| crystal | symmetry | system | method | remark | calculated band gap [eV] | lab value |
|---|---|---|---|---|---|---|
| PrRh2Ge2 | I4/mmm, #139 | - | r2SCAN | 4f levels left out | 0.00 | - |
| BaCdAsF | P4/nmm, #129 | - | HSE06 | - | 1.65 | - |
| ordered Mg0.5Hg0.5SnP2 | I-4, #82 | - | G0W0 with spin-orbit coupling | - | 1.30 | - |
| Ga8BiAs7 | F-43m, #216 | - | HSE06 | - | 0.57 | - |
| brannerite-type CdV2O6 | C2/m, #12 | - | HSE06 | - | 3.69 | - |
| HfNbAg | P4/nmm, #129 | - | r2SCAN | - | 0.00 | - |
| ZnTe | - | - | HSE06 | - | 2.32 | band gap 2.26 eV |
| Nb2Ni2Si3 | Cmcm, #63 | - | r2SCAN | - | 0.00 | - |
| Na2Cd3F8 | R-3m, #166 | - | HSE06 | - | 5.71 | - |
| LiGeS2 | P-1, #2 | start: r²SCAN | GW (G0W0@r2SCAN) | - | 3.63 | - |
| Ba3GaO5 | I4/mcm | - | r2SCAN | - | 0.00 | - |
| Zr5CuBi3 | P6_3/mcm, #193 | - | r2SCAN+rVV10 | - | 0.00 | - |
| BaZnAsF | P4/nmm, #129 | - | DD-r2SCANH with spin-orbit coupling | - | 1.21 | - |
| Zn4BeS5 | I-4m2, #119 | - | HSE06 | - | 3.76 | - |
| orthorhombic ZnGeN2 | - | - | r2SCAN+rVV10 | - | 2.30 | band gap 3.2 eV (powder, diffuse reflectance at room temperature) |
| weberite-type Y3TaO7 | C222_1, #20 | - | HSE06 | - | 5.18 | - |
| thortveitite-type Ca2As2O7 | C2/m | - | HSE06 | - | 5.71 | - |
| hexagonal GeSb4Te7 | P-3m1 | - | HSE06 | - | 0.55 | GeSb4Te7 (amorphous): optical gap 0.5 eV (film, optical transmission) |
| ordered AgGa0.5Al0.5S2 | I-4, #82 | - | DD-r2SCANH with spin-orbit coupling | - | 3.19 | - |
| Ca2(CO3)F2 | Pbcn | - | an optimally tuned hybrid | - | 10.09 | - |
| Mg3WO6 | P2_1/c, #14 | - | HSE06 | - | 4.66 | - |
| calcium-ferrite-type CaGa2O4 | Pnma | - | r2SCAN | - | 4.06 | - |
| LiTa3O8 | C2/c, #15 | - | evGW0 | - | 5.57 | - |
| chalcopyrite GaSb0.5As0.5 | - | - | r2SCAN+rVV10 | - | 0.70 | GaSb0.5As0.5 (alloy, F-43m): band gap 0.81 eV |
| Y3AlO6 | Cmc21 | - | HSE06 | - | 6.08 | - |
| Zr2Ni2Si3 | Cmcm | - | r2SCAN | - | 0.00 | - |
| NZP-type KHf2(PO4)3 | - | start: HSE06 | GW (G0W0@HSE06) | - | 8.94 | - |
| Y2Ge2O7 | P4_32_12, #96 | - | HSE06 | - | 5.83 | - |
| BaTi2O5 | C2, #5 | - | HSE06 | - | 3.68 | optical gap 3.4 eV (roughly, at an unstated temperature, from the optical absorption edge, on a single crystal) |
| Ba6BiP3 | P2_1/m, #11 | - | HSE06 | - | 0.97 | - |
| ordered CdTe0.25S0.75 | I-42m, #121 | - | HSE06 | - | 1.78 | - |
| Ca3SbI3 | I4132 | - | DD-r2SCANH with spin-orbit coupling | - | 2.86 | - |